Calculated properties

Hf3Pd2 in No. 139 | DFT-r2SCAN | cell volume per atom 19.1 A^3/atom
AsCa2Sb2 in No. 71 | optB86b-vdW | cell volume per atom 26.9 A^3/atom
Lu2Ni3Ru in No. 166, -1.2% equibiaxial strain in (10-10) | PET-OMat-S (machine-learned potential) | cell volume per atom 15.1 A^3/atom
AuCu2InSn8 in No. 139 | DFT-r2SCAN | cell volume per atom 25.0 A^3/atom
L10 IrV | HISS+SOC | cell volume per atom 13.3 A^3/atom [expt.: volume = 14.00 Å³/atom (diffraction)]
PdRhSc2 in No. 225 | DFT-r2SCAN | cell volume per atom 17.2 A^3/atom
CCl2Lu2 in No. 166, under 3 GPa pressure | rVV10 | cell volume per atom 19.3 A^3/atom
Mg2NiSc2 in No. 69 | DFT-r2SCAN (remark: doubtful: the k-mesh, or the interpolation on it, may be too coarse) | cell volume per atom 20.3 A^3/atom
SnGe in P-6m2 | DFT-PBEsol | cell volume per atom 28.5 A^3/atom
BaLaO6Sc2 in No. 225 | SevenNet-l3i5 (machine-learned potential) | cell volume per atom 14.2 A^3/atom
F2Hg in No. 62, uniaxial [100] strain of +3% | PET-OMAD-S+D3(BJ) (machine-learned potential) | cell volume per atom 12.7 A^3/atom [expt.: unstrained F2Hg (Fm-3m): volume = 14.17 Å³/atom (diffraction)]
Ti2NbAl3 in Cmmm | rev-vdW-DF2 | cell volume per atom 16.2 A^3/atom
CsLaSeTe in No. 160 | DFT (LDA) | cell volume per atom 36.8 A^3/atom
Li2InGaS4 in I-4 | MACE-MPA-0 (machine-learned potential) | cell volume per atom 22.0 A^3/atom
LaIn3 in I4/mmm | r2SCAN+SOC | cell volume per atom 27.7 A^3/atom
Na2ZnPbSeS3 in Cm | DFT-r2SCAN | cell volume per atom 26.5 A^3/atom